DFT results

Within HSE06, gold-site copper (Cu$_{\mathrm{Au}}$) (next to 6 Al) in Sr$_{2}$Au$_{5}$Al$_{5}$ (Pmmm, no. 47) (1 of 10 replaced) is found to have a density of states within about 0.4 eV of the Fermi level of 0.309 states/eV per atom.
CoPd$_{2}$GeSb$_{7}$ (P1, no. 1) was studied in PET-OMat-S (machine-learned potential), where its formation energy equals -0.1 eV per atom.
Experiment gives undoped Cu2ZnSnSe4 (tetragonal (kesterite or stannite), I-4) a band gap of 0.93 eV (300 K, spectroscopic ellipsometry). Within HSE06, selenium-site iodine (I$_{\mathrm{Se}}$) in kesterite Cu$_{2}$ZnSnSe$_{4}$ (1 of 20 replaced) is found to have a theoretical widest gap near the Fermi level of 0.535 eV and a theoretical gap between filled and empty levels of 0.000 eV.
Hf$_{4}$ZrS$_{4}$Se$_{6}$ (Cm, no. 8) was studied in rVV10, where its theoretical band gap equals 0.5 eV.
A neutral Al vacancy in Ti3Pd2Al2 (R-3m) (28-atom cell, from the pure elements) was studied in PET-OMat-S (machine-learned potential), where its formation energy equals 2.5 eV.
CaCdPH (P6$_{3}$mc, no. 186) was studied in PBEsol, where its formation energy equals -0.6 eV per atom.
CoAs$_{2}$O$_{6}$ (10$\bar{1}$1) (P$\bar{3}$1m, no. 162) (t$_{film}$ = 9.1 Å) was studied in r²SCAN+rVV10 (remark: not the ground state; doubtful: it includes the strain energy of another functional's geometry), where its surface energy equals 1.3 J/m².
LaZrSi (100) (P4/nmm, no. 129) (t$_{film}$ = 10.6 Å) was studied in PBEsol, where its theoretical band gap equals 0.0 eV.
Within HSE06, a neutral native germanium interstitial (Ge$_{\mathrm{i}}$) in SrMgZn$_{2}$Ge$_{2}$ (P$\bar{3}$m1, no. 164) (24 atoms per supercell) is found to have a density of states within about 0.4 eV of the Fermi level of 0.216 states/eV per atom.
WPt$_{5}$Zn$_{4}$ (110) (P4/mmm, no. 123) (t$_{film}$ = 3.9 Å) was studied in PET-OMat-S (machine-learned potential), where its surface energy equals 1.7 J/m².
Within SG4, a neutral argon interstitial defect (Ar$_{\mathrm{i}}$) in MgIn$_{9}$Ga$_{2}$ (P4/mmm, no. 123) (vs. pure elements, 24 atoms/cell) (remark: doubtful: it includes the strain energy of another functional's geometry) is found to have a formation energy of 1.8 eV.
Within r²SCAN+D4, the (11-20) surface of MgAgCl3 (R-3) (6.5 Å film) is found to have a theoretical band gap of 3.7 eV.
Within PBEsol, a (10-11) film of Y4Rh2Au (about 12 Å thick (on the ordered crystal's own axes), with La for the outermost Y) is found to have a mean distance to the nearest neighbour of 2.793 Å, a height between the outermost atoms of 11.72 Å and a distance from a replaced site to the nearest atom of the rest of the film of 2.551 Å.
ScAg3As2O7N (Cm) (close pair) was studied in MACE-MPA-0 (machine-learned potential), where its interaction energy of the pair (negative for attraction) equals -0.467 eV.
Within HSE06, the neutral platinum vacancy (V$_{\mathrm{Pt}}$) (4-fold site) in Sr$_{2}$Pt$_{3}$PdAl$_{4}$ (P$\bar{4}$m2, no. 115) (30 atoms per supercell) is found to have a density of states within about 0.4 eV of the Fermi level of 0.387 states/eV per atom.
Se substituting for N (site 2 of 2) in Y2ScN3 (Immm) (6.67% Se) was studied in OFR2, where its theoretical widest gap near the Fermi level equals 0.385 eV and its theoretical gap between filled and empty levels equals 0.000 eV.
Within PBEsol, Ga substituting for Sn in AuIn3SnSb (Pmm2) (1 in 4) is found to have a density of states within about 0.4 eV of the Fermi level of 0.459 states/eV per atom.
Within r2SCAN, Sc3AlAs4S16 (I-4) is found to have a volume of 26 Å³ per atom.
NiPd$_{2}$Fe (P4/mmm, no. 123) was studied in PBEsol, where its volume equals 13 Å³ per atom.
Cu$_{3}$TaNbO$_{8}$ (P1, no. 1) was studied in r2SCAN (remark: not the ground state), where its shear modulus (Hill average) equals 55.18 GPa, its Young's modulus (Hill average) equals 143.8 GPa, its largest spin moment on one atom equals 0.686 μB, its energy of mixing from Cu3Nb2O8 and Cu3Ta2O8 in the P-1 structure equals 0.279 meV/atom, its Poisson's ratio (Hill average) equals 0.303 and its longitudinal speed of sound in a polycrystal equals 5.458 km/s.
Within r²SCAN+D4, a nanosheet of LaAt$_{3}$ (Cmcm, no. 63) (number of layers: 1) is found to have a cleavage energy of 0.2 J/m².
Tungsten-site bismuth (Bi$_{\mathrm{W}}$) (11-fold site) in WAl$_{4}$ (P1, no. 1) (1 of 6 replaced) was studied in HSE06, where its density of states within about 0.4 eV of the Fermi level equals 0.239 states/eV per atom.
VHfTaC$_{3}$ (110) (I4mm, no. 107) (t$_{film}$ = 6.6 Å) was studied in PBEsol, where its density of states within about 0.2 eV of the Fermi level equals 0.365 states/eV per atom.
Within MACE-MPA-0 (machine-learned potential), CaCu$_{2}$GaGe (100) (Imm2, no. 44) (t$_{film}$ = 12.0 Å) is found to have a surface energy of 0.9 J/m².